1. Li₂Ni₃Sb₂ in R3m, No. 160: r²SCAN+rVV10 V/N 14.4 Å³ per atom
2. Ni3Sn-type Ni₃In: r²SCAN+rVV10 V/N 12.5 Å³ per atom
3. Y₂ScS₃ in P3̄m1, No. 164: PBEsol V/N 19.2 Å³ per atom
4. silver cyanate (AgOCN) in P2₁/m, No. 11: r²SCAN+rVV10 V/N 14.0 Å³ per atom [experiment: volume 14.89 Å³/atom (diffraction)]
5. HfSnS₃ in Pnma, No. 62: r²SCAN+rVV10 V/N 23.7 Å³ per atom [experiment: volume 23.42 Å³/atom (diffraction)]
6. Ba₈Ta₇WO₁₆N₈ in P4mm, No. 99: r²SCAN V/N 14.2 Å³ per atom
7. Sr₅Hg₃ in I4/mcm, No. 140: r²SCAN V/N 37.3 Å³ per atom
8. Tm₂GeTe in R3̄m, No. 166: r²SCAN V/N 26.4 Å³ per atom
9. Nb3AlC in Cmcm: PBEsol V/N 14.8 Å³ per atom
10. monoclinic Nb₆C₅: r²SCAN V/N 12.1 Å³ per atom [experiment: volume 12.00 Å³/atom (diffraction)]
11. CdZn₂O₃ in Cc, No. 9: r²SCAN V/N 13.1 Å³ per atom
12. Hf₃HgC in Cmcm, No. 63: r²SCAN V/N 17.9 Å³ per atom
13. Sc₅SbTe₄ in R3̄m, No. 166: r²SCAN+rVV10 V/N 25.3 Å³ per atom
14. Ge₂Te₃ in P3̄1m, No. 162: r²SCAN+D4 V/N 29.8 Å³ per atom
15. Ce₂SiBr₂ in R3̄m, No. 166: r²SCAN+D4 V/N 32.7 Å³ per atom
16. CuMgInTe₃ in Cm, No. 8: r²SCAN V/N 31.5 Å³ per atom
17. niobium disilicide (NbSi₂) in Cmcm, No. 63: r²SCAN V/N 15.0 Å³ per atom [experiment: NbSi2 (P6222): volume 14.60 Å³/atom (diffraction)]
18. Ni₂HfSi in Pnma, No. 62: PBEsol V/N 13.2 Å³ per atom
19. ordered CdTe₀.₅S₀.₅ in I4̄2d, No. 122: r²SCAN+rVV10 V/N 29.4 Å³ per atom
20. Bi₂SnTe₄ in R3̄m, No. 166: rev-vdW-DF2 V/N 34.0 Å³ per atom
21. Cu₁₂OsO₄(PO₄)₃ in P1, No. 1: r²SCAN V/N 11.4 Å³ per atom
22. Y2PtZn in P21/m: r²SCAN V/N 22.6 Å³ per atom
23. Y7In3N2 in Cmmm: r²SCAN V/N 23.2 Å³ per atom
24. TbIrPb in P6̄2m, No. 189: r²SCAN V/N 22.0 Å³ per atom
25. Sr₂IrTaO₆ in C2/m, No. 12: r²SCAN V/N 12.6 Å³ per atom
26. (NSF3)15(NTeF3) in Cm: HSE06+D3 V/N 15.9 Å³ per atom
27. Ge4Se3S in Pmn21: r²SCAN V/N 23.0 Å³ per atom
28. ScCoAl in Amm2, No. 38: r²SCAN V/N 15.6 Å³ per atom
29. Ag2CuSnS4 in I-42m: r²SCAN+rVV10 V/N 21.7 Å³ per atom
30. Gd₁₂Ta₃VO₂₈ in C2/m, No. 12: r²SCAN V/N 13.4 Å³ per atom
31. CsNdCdTe₃ in Cmcm, No. 63: r²SCAN+rVV10 V/N 38.3 Å³ per atom [experiment: volume 38.20 Å³/atom (293 K, diffraction)]
32. NaCr₃O₈ in C2/m, No. 12: r²SCAN+U V/N 13.1 Å³ per atom